DFT results

compound	space group	case	experiment	functional	remark	highest-frequency Γ mode without LO–TO splitting [cm^-1]
tetragonal strontium tungstate	-	-	highest zone-centre phonon = 921 cm⁻¹ (room-temperature Raman scattering)	DFT-PBEsol	without LO-TO splitting	912
CaO (quicklime)	-	at 8 gigapascals	CaO (Fm-3m) at ambient pressure: highest zone-centre phonon = 311 cm⁻¹	DFT (LDA)	without LO-TO splitting	332
NaTl-type LiZn	-	-	-	PET-OMAD-S (machine-learned potential)	without LO-TO splitting	411
tetragonal PbTiO3	P4mm	at 10 GPa	PbTiO3 (tetragonal perovskite, P4mm) at ambient pressure: highest zone-centre phonon = 626.8 cm⁻¹ (ceramic, 300 K, unpolarised Raman)	DFT-PBEsol	without LO-TO splitting	599